Simulation summary

crystal & space group & case & functional & remark & result & experimental value \\
\hline
CoNiO$_{2}$Te$_{2}$ & P4mm, #99 & biaxially strained by +2.4% in the (001) plane & TASK & - & DOS within ~0.2 eV of E$_{F}$ 0.473 states/eV per atom; electron spin polarization in an energy window around E$_{F}$ -5.13 %; maximum local spin moment 2.551 μ_B & - \\
N$_{4}$TiVZr$_{2}$ & P3m1, #156 & same cell size and shape as Zr$_{2}$TiNbN$_{4}$ & vdW-DF3-opt2 & - & DOS within ~0.2 eV of E$_{F}$ 0.571 states/eV per atom & - \\
dihafnium sulfide (Hf$_{2}$S) & P6$_{3}$/mmc, #194 & biaxially strained by +1.2% in the (10$\bar{1}$0) plane & rSCAN & doubtful & DOS within ~0.2 eV of E$_{F}$ 0.460 states/eV per atom & - \\
Hf$_{2}$NZn & R$\bar{3}$m, #166 & biaxially strained by +2.4% in the (0001) plane & HSE & - & DOS within ~0.2 eV of E$_{F}$ 0.281 states/eV per atom; mean magnitude of the group velocity on the Fermi surface 6.269 10⁵ m/s; E$_{strain}$ 16.92 meV atom⁻¹; mean in-plane normal stress in the tension-positive convention 7.403 GPa & - \\
AuGeY$_{2}$ & Amm2, #38 & - & r²SCAN & - & DOS within ~0.2 eV of E$_{F}$ 0.356 states/eV per atom; mean magnitude of the group velocity on the Fermi surface 4.088 10⁵ m/s & - \\
CuSnZr & P6$_{3}$/mmc, #194 & - & r²SCAN & - & DOS within ~0.2 eV of E$_{F}$ 0.356 states/eV per atom; direction-averaged Drude plasma frequency 3.317 eV; ħω_p,ab 2.252 eV; c-axis unscreened plasma energy 4.781 eV; ρ$_{0λ}$ averaged over transport directions 22.56 10⁻¹⁶ Ω m²; bulk resistivity × MFP, basal plane 42.82 10⁻¹⁶ Ω m² & - \\
Si$_{3}$Sn & Pm$\bar{3}$m, #221 & - & r²SCAN & doubtful & DOS within ~0.2 eV of E$_{F}$ 0.361 states/eV per atom & - \\
AuIn$_{2}$Ni & P$\bar{3}$m1, #164 & - & r²SCAN & - & DOS within ~0.2 eV of E$_{F}$ 0.402 states/eV per atom; mean magnitude of the group velocity on the Fermi surface 8.940 10⁵ m/s & - \\
Ca6Al2O & C2/m & - & r²SCAN & - & DOS within ~0.2 eV of E$_{F}$ 0.789 states/eV per atom & - \\
Mo$_{3}$Nb$_{4}$Ti & P4/mmm, #123 & - & r²SCAN & - & DOS within ~0.2 eV of E$_{F}$ 0.984 states/eV per atom & - \\
MgYAlSn2 & P3m1 & - & vdW-DF3-opt1 & - & DOS within ~0.2 eV of E$_{F}$ 0.195 states/eV per atom & - \\
ScPtPd2 & P4/mmm & at 15 GPa & rev-vdW-DF2 & - & DOS within ~0.2 eV of E$_{F}$ 0.720 states/eV per atom; mean magnitude of the group velocity on the Fermi surface 3.713 10⁵ m/s & - \\
MgTiZr2C & P4/mmm & - & HSE & - & DOS within ~0.2 eV of E$_{F}$ 0.427 states/eV per atom & - \\
CoPd3 & P4/mmm & - & DFT-LDA & - & DOS within ~0.2 eV of E$_{F}$ 1.065 states/eV per atom; electron spin polarization in an energy window around E$_{F}$ -43.64 %; maximum local spin moment 1.916 μ_B & CoPd3 (alloy, Fm-3m): ordered moment 2 μB (for Co, neutron diffuse scattering) \\
B2 AlPt & - & - & MS1 & - & DOS within ~0.2 eV of E$_{F}$ 0.330 states/eV per atom; mean magnitude of the group velocity on the Fermi surface 9.484 10⁵ m/s & - \\
Cd$_{4}$Co & I4/m, #87 & - & HSE & - & DOS within ~0.2 eV of E$_{F}$ 0.260 states/eV per atom & - \\
Y3CuAl3Sn2 & P-62m & - & HSE12s & - & DOS within ~0.2 eV of E$_{F}$ 0.375 states/eV per atom & - \\
CoFeRhSi & F$\bar{4}$3m, #216 & +2% uniaxial strain parallel to [001] & rev-vdW-DF2 & - & DOS within ~0.2 eV of E$_{F}$ 1.311 states/eV per atom; mean magnitude of the group velocity on the Fermi surface 2.101 10⁵ m/s; electron spin polarization in an energy window around E$_{F}$ -66.48 %; maximum local spin moment 2.773 μ_B; E$_{strain}$ -3.324 meV atom⁻¹; axial stress under uniaxial loading (tensile positive) -3.401 GPa & - \\
CuNiRuTa & I$\bar{4}$m2, #119 & - & r2SCAN+rVV10 & - & DOS within ~0.2 eV of E$_{F}$ 0.531 states/eV per atom; mean magnitude of the group velocity on the Fermi surface 4.356 10⁵ m/s & - \\
AgCa$_{3}$Sr & Pm$\bar{3}$m, #221 & - & BEEF-vdW & doubtful & DOS within ~0.2 eV of E$_{F}$ 1.209 states/eV per atom & - \\
Au2CrO2 & P-3m1 & - & HISS & doubtful & DOS within ~0.2 eV of E$_{F}$ 0.154 states/eV per atom & - \\
alpha′-Ag$_{3}$In & - & - & WC & - & DOS within ~0.2 eV of E$_{F}$ 0.307 states/eV per atom; mean magnitude of the group velocity on the Fermi surface 11.97 10⁵ m/s & - \\
TiW & Amm2, #38 & - & GGA-PBEsol & - & DOS within ~0.2 eV of E$_{F}$ 1.157 states/eV per atom & - \\
BaPdBi2 & Cmcm & - & HSE & - & DOS within ~0.2 eV of E$_{F}$ 0.304 states/eV per atom; Voigt–Reuss–Hill shear modulus 18.57 GPa; Young's modulus E in the Hill approximation 49.76 GPa; Hill-averaged Poisson ratio 0.340; polycrystalline longitudinal sound velocity 2.930 km/s; transverse wave speed c$_{T}$ in a polycrystalline solid 1.443 km/s & - \\